According to SevenNet-0+D3(BJ) (machine-learned potential), BrH4ILi2O2 (Pmm2, orthorhombic) (remark: without LO-TO splitting) has a highest-frequency Γ mode without LO–TO splitting of 3404 1/cm. According to HSE06, AgLiSe6Ta2 (R3, rhombohedral) has a calculated VBM–CBM gap of 1.2 eV. At the SevenNet-0 (machine-learned potential) level, Mn2Fe2Ni (I4mm) (-0.5% uniaxial strain along [001]) shows a lowest zone-centre optic mode frequency (negative when imaginary) of 131.9 1/cm. According to PET-MAD-S 1.6 (machine-learned potential), Br2Cl4Fr2LiSc (I4/mmm, tetragonal) has a lowest zone-centre optic mode frequency (negative when imaginary) of 36.86 1/cm. At the HSE06 level, BaZn (Pm-3m, cubic) (remark: doubtful: it includes the strain energy of another functional's geometry) shows a heat of formation of -0.1 eV/atom. At the HSE06 level, Ba2O6TlV (I4/m, tetragonal) (in the Ba2TlNbO6 lattice) (remark: doubtful) shows a calculated VBM–CBM gap of 2.1 eV. At the PBEsol0 level, Na2TlNbO4 (I-42m) (-2% biaxial strain in the (001) plane) shows a calculated minimum vertical band gap of 5.310 eV. According to r²SCAN, BaGaSn2Zn (I-4m2, tetragonal) has an out-of-plane (c-axis) ρλ product of 114.1 10⁻¹⁶ Ω m². According to optB86b-vdW, GeLu4S4Si3 (I-42m, tetragonal) has a DOS near EF (about ±0.4 eV) of 0.284 states/eV per atom. According to HSE06+D3(BJ), monoclinic As2Se3 (P21/c) (+2.25% biaxial strain in the (010) plane) has a calculated VBM–CBM gap of 2.1 eV. As measured, unstrained As2Se3 (P21/c) has a band gap of 1.8 eV. According to BEEF-vdW, AlInLi2S3Se (P1, triclinic) (under biaxial strain of +1.6% in the (001) plane) has a cell volume per atom of 23 Å³ per atom. According to HSE06, AlBaZn2 (R-3m, rhombohedral) has a heat of formation of -0.2 eV/atom. At the r²SCAN level, CuHf4Pd (P4/mmm, tetragonal) shows a DOS near EF (about ±0.2 eV) of 0.624 states/eV per atom, a ħω_p (directional average) of 3.598 eV, a basal-plane Drude plasma energy ħω_p of 4.002 eV, a Drude plasma frequency for light polarized along c of 2.610 eV, a direction-averaged ρλ of 18.42 10⁻¹⁶ Ω m² and a (ρλ)_ab of 14.65 10⁻¹⁶ Ω m². At the DD-RSH-CAM level, LiNb3O8 (Cm) (at 8 GPa) shows a calculated minimum vertical band gap of 5.299 eV. In experiments on LiNb3O8 (P21/c) at ambient pressure, the band gap is 3.76 eV (powder, diffuse reflectance). According to r2SCAN+rVV10, stranskiite (As2CuO8Zn2) (remark: doubtful: it includes the strain energy of another functional's geometry) has a heat of formation of -1.4 eV/atom. At the PBEsol level, Ti2CuAg3 (P-6m2) shows an incompressibility of 136 GPa. At the PBEsol level, AlGa3C2O2 (Fmm2) shows an incompressibility of 149 GPa. At the HSEsol+SOC level, K4Li4SSeTe2 (I4mm, tetragonal) (remark: doubtful) shows a mh* (harmonic average over directions) of 0.696 m_e. According to WC, CrIr5 (Cmmm) has a calculated VBM–CBM gap of 0.0 eV. According to PBEsol, BeOsSi (I4mm, tetragonal) has an incompressibility of 258 GPa. At the RPA@r2SCAN level, CdTiSO6 (P312) shows a heat of formation of -1.7 eV/atom. At the PBEsol level, Hf3O8Pb (Immm, orthorhombic) (remark: without LO-TO splitting) shows a highest-frequency Γ mode without LO–TO splitting of 754 1/cm. At the LDA level, Ca4BiTe2I (I4/mmm) shows a heat of formation of -1.6 eV/atom. At the PBEsol level, FeLu3Sb (P4/mmm, tetragonal) (in the La3FeSb lattice) (remark: without LO-TO splitting) shows a highest-frequency Γ mode without LO–TO splitting of 158 1/cm. According to LDA, vanadium disulfide (Pa-3, cubic) (in the MnS2 lattice) has a DOS near EF (about ±0.4 eV) of 0.904 states/eV per atom, a spin polarization near the Fermi level of 22.26 % and a highest spin moment of any atom of 1.798 μB. According to r2SCAN+D3(BJ)-ATM, AgCl12Nb2 (P-1, triclinic) has a heat of formation of -1.3 eV/atom. At the PBEsol level, C2Cr4Ge3La2Si (I4mm, tetragonal) (remark: doubtful: the cell and its end members may not have kept one structure) shows a ΔE_mix vs. P4/mmm LaCr2Si2C and P4/mmm LaCr2Ge2C of 0.032 meV atom⁻¹. According to LDA, AuPtTi2 (Cmmm, orthorhombic) (remark: doubtful: it includes the strain energy of another functional's geometry) has a heat of formation of -0.7 eV/atom. At the r²SCAN level, Br3CaIK2 (Cm, monoclinic) (remark: doubtful) shows a mh* (harmonic average over directions) of 1.356 m_e. At the EAM (force field) level, Au3Ni2Ti3 (P-62m, hexagonal) (remark: doubtful: it relaxed to a cell whose proportions differ from the given one's by over 8%) shows a lowest zone-centre optic mode frequency (negative when imaginary) of 44.18 1/cm. According to r²SCAN, LuO4W (P2/c, monoclinic) (under biaxial strain of +1.6% in the (010) plane) has a cell volume per atom of 12 Å³ per atom. According to PET-OMAD-S (machine-learned potential), Mg3NTl (Pm-3m, cubic) has an incompressibility of 73 GPa.